First-principles data

Crystal  Symmetry  Case  Functional  Remark  Result  experimental value
Sc3In3GaN7  R3m  -  PBEsol  -  a 3.200 angstrom; c 54.63 angstrom; density 6.655 g/cm^3; average nearest-neighbor distance ⟨d_NN⟩ 2.242 angstrom; shortest bond length from Ga to its first coordination sphere 2.180 angstrom; longest center-to-vertex distance in the Ga coordination polyhedron 2.183 angstrom  -
CdHgZnSe3  Imm2  -  LAK  -  m_e* 0.09 m_e  -
ordered LiTa0.5Nb0.5O3  R3  -  LDA  -  m_e* 1.20 m_e  -
BeSnO2  I-42d  -  vdW-DF-cx  doubtful: it includes the strain energy of another functional's geometry  formation enthalpy -1.84 eV/atom  -
TaSnSe4  P2/m  +4.5% uniaxial strain along [001]  LDA  -  volume 24.3 Å3/atom  -
ScInO3  R-3  -  HSE06  -  theoretical VBM–CBM gap 5.11 eV  -
GaScBN3  P3m1  -  HSE06  -  theoretical VBM–CBM gap 3.33 eV  -
cubic HfO2  Fm-3m  -  GW (G0W0@LDA)  -  theoretical VBM–CBM gap 5.64 eV  HfO2 (phase not stated): band gap 6.0 eV (gate oxide)
GeTe  -  ultrathin sheet, under an in-plane biaxial strain of -0.5%  SevenNet-0 (machine-learned potential)  without LO-TO splitting  highest optical phonon frequency at Γ 145 cm⁻¹  -
PbGe5  I-4m2  -  PBEsol  -  density of electronic states g(E) within roughly 0.2 eV on either side of the Fermi level 0.099 states/eV per atom  -
ordered ZnGe0.5Si0.5N2  Pc  -  PET-OMat-S (machine-learned potential)  -  K_0 174 GPa  -
Ni2Ge  P63/mmc  -1% biaxial strain in the (0001) plane  r²SCAN  -  density of electronic states g(E) within roughly 0.2 eV on either side of the Fermi level 0.595 states/eV per atom  -
HfN  P-6m2  -  LDA  -  density of electronic states g(E) within roughly 0.2 eV on either side of the Fermi level 0.726 states/eV per atom; average electron speed at the Fermi level 3.557 10⁵ m/s; energy relative to the rock-salt phase 407.3 meV atom⁻¹  -
HfMoC  P3m1  -  PET-OMAD-S (machine-learned potential)  -  K_0 204 GPa  -
AgNiAl2  P-6m2  -  EAM (force field)  doubtful: it relaxed to a cell whose proportions differ from the given one's by over 8%  modulus of rigidity (Hill average) 32.34 GPa; VRH-averaged elastic modulus E 87.84 GPa; stiffness matrix element C11 163.6 GPa; stiffness matrix element C12 92.37 GPa; stiffness matrix element C13 69.73 GPa; stiffness matrix element C33 144.1 GPa  -
1T-PdTe2  -  P = 6 GPa  PBEsol  -  density of electronic states g(E) within roughly 0.2 eV on either side of the Fermi level 0.463 states/eV per atom  -
Ag6SiMoO8  R3  +1.5% isotropic strain within the (10-10) plane  PET-OMat-S (machine-learned potential)  -  strain energy E_s 1.255 meV atom⁻¹; mean in-plane stress (negative in compression) 0.805 GPa  -
SiSe2  Ibam  uniaxially strained by -3.6% along [001]  PET-OMAD-S+D3(BJ) (machine-learned potential)  -  volume 24.0 Å3/atom  unstrained SiSe2 (Ibam): volume 28.28 Å³/atom (diffraction)
chalcopyrite LiInSe2  -  -  PBEsol  -  density 4.479 g/cm^3; average nearest-neighbor distance ⟨d_NN⟩ 2.551 angstrom; a 5.964 angstrom; average Li-site bond length (4 nearest neighbors) 2.538 angstrom  a = 5.807, c = 11.81 Å (powder); LiInSe2 (orthorhombic, Pna21): density 4.47 g/cm³
Cu3Au-type Pt3Mn  -  NM calculation  r²SCAN  -  density of electronic states g(E) within roughly 0.4 eV on either side of the Fermi level 1.830 states/eV per atom; energy referenced to the solution from a ferromagnetic initial guess 2703 meV per Mn atom  -
ordered IrPtGe0.5Si1.5  Pm  -  PET-OMat-S (machine-learned potential)  -  modulus of rigidity (Hill average) 75.42 GPa; VRH-averaged elastic modulus E 198.7 GPa; VRH Poisson's ratio 0.317; longitudinal wave velocity of the polycrystalline aggregate 4.718 km s⁻¹; v_t (polycrystal) 2.442 km s⁻¹; Debye characteristic temperature from elastic data 327.9 K  -
K3Cl2Br  P-6m2  P-6m2 ordering, 25% unlike pairs  PBE  -  density 2.192 g/cm^3; average nearest-neighbor distance ⟨d_NN⟩ 3.221 angstrom; a 4.442 angstrom; c 23.77 angstrom  -
BaNi2P2O8  R-3  -  PBEsol  -  volume 11.7 Å3/atom  volume 11.91 Å³/atom (diffraction)
YSc4N5  Immm  -  PBE  -  volume 12.2 Å3/atom  -